ordered Y3Sc0.5In0.5N4 (R-3m), -1% equibiaxial strain in (10-10) by GGA-PBEsol → strain energy per atom 3.430 meV atom⁻¹, average in-plane stress (tensile positive) -3.922 GPa
Fe6CoPt (P4/mmm), -3.6% uniaxial strain along [110] by GGA-PBE → calculated E_g 0.0 eV
elpasolite caesium lithium yttrium chloride (Fm-3m), -1% axial strain in the [110] direction by GGA-PBEsol → calculated E_g 4.8 eV [experiment: unstrained Cs2LiYCl6 (Fm-3m): band gap = 7.5 eV (estimate from optical spectroscopy)]
CdLi3 (Fm-3m), +1.5% axial strain in the [111] direction by DFT-LDA → strain energy per atom 0.661 meV atom⁻¹, axial stress under uniaxial loading (tensile positive) 0.854 GPa
CdSnO2 (P4mm), at 0.5 GPa by r2SCAN+D3(BJ) → average volume per atom 16 Å³/atom
CrNb3N4 (Imm2) by CHGNet 0.3.0 (machine-learned potential) → average volume per atom 11 Å³/atom
Zr7N4O8 (P-1) by GGA-PBE → average volume per atom 12 Å³/atom
Nb2TaC3 (Amm2) by GGA-PBEsol → mass density 9.831 g/cc, mean nearest-neighbour (NN) spacing 2.253 Å, lattice constant a 2.858 Å, lattice parameter b 3.026 Å, unit-cell edge length c 15.73 Å, average nearest-neighbor distance at the 6-coordinate C site 2.257 Å
Ta2Nb3P5 (C2/m) by TPSS (remark: doubtful: it includes the strain energy of another functional's geometry) → E_form -0.6 eV/atom
ordered Cd0.25Zn0.75S (Pm) by r2SCAN meta-GGA → calculated E_g 2.3 eV [experiment: Cd0.25Zn0.75S (alloy, P63mc): band gap = 3.2 eV (film, optical absorption)]
WSe3 (tungsten triselenide) (P6/mmm) by GGA-PBE → mass density 5.327 g/cc, mean nearest-neighbour (NN) spacing 2.478 Å, lattice constant a 9.595 Å, unit-cell edge length c 4.934 Å, average nearest-neighbor distance at the 2-coordinate Se site 2.481 Å
ordered Ge0.3125Si0.6875 (Pm), -0.5% equibiaxial strain in (001) by GGA-PBEsol → average electron effective mass 0.26 m_e
8H-zinc monosulfide (P63mc), -1.2% equibiaxial strain in (0001) by r2SCAN meta-GGA → calculated E_g 2.8 eV [experiment: unstrained ZnS (8H, P63mc): band gap = 3.83 eV]
ordered AlP0.25As0.75 (P-43m) by GGA-PBEsol → lowest optical-branch frequency at the BZ center (negative for an imaginary mode) 94.30 1/cm, double refraction (n_e − n_o) 0.000
SnTiSe4, 2D form, biaxial strain ε_∥ = -0.75% by DFT-LDA → lowest optical-branch frequency at the BZ center (negative for an imaginary mode) 20.03 1/cm
Al3PAs2 (Imm2) by WC → average volume per atom 22 Å³/atom
SnSe (P63mc) by GGA-PBE (remark: doubtful: it includes the strain energy of another functional's geometry) → E_form -0.3 eV/atom [experiment: SnSe (Pnma): formation enthalpy = -21.7 kcal/mol (298 K, hot-zone calorimetry)]
TiWSe3Te (P3m1) by GGA-PBEsol → DOS within ~0.2 eV of E_F 0.344 states/eV per atom
ordered Sc0.5Al0.5BN2 (P-42m) by GGA-PBE (remark: without LO-TO splitting) → highest Γ-point phonon frequency 854 1/cm
Ni2PdRuGe4 (Pm), +1.5% equibiaxial strain in (001) by BLYP → calculated E_g 0.0 eV
GaIn2P3 (P3m1), +2% equibiaxial strain in (0001) by GW (G₀W₀@PBE) (remark: doubtful: a single step from semilocal orbitals may not be sound here) → calculated direct gap E_g,dir 0.697 eV
C3Si (P-4m2), +2% equibiaxial strain in (001) by GFN1-xTB (tight binding) → strain energy per atom 10.57 meV atom⁻¹, average in-plane stress (tensile positive) 10.02 GPa
BiSbO3 (R-3) by r2SCAN meta-GGA → hole effective mass m_h* harmonically averaged over directions 1.271 m_e
ordered GaP0.75As0.25 (Amm2) by GW (G₀W₀@PBE) → calculated direct gap E_g,dir 1.880 eV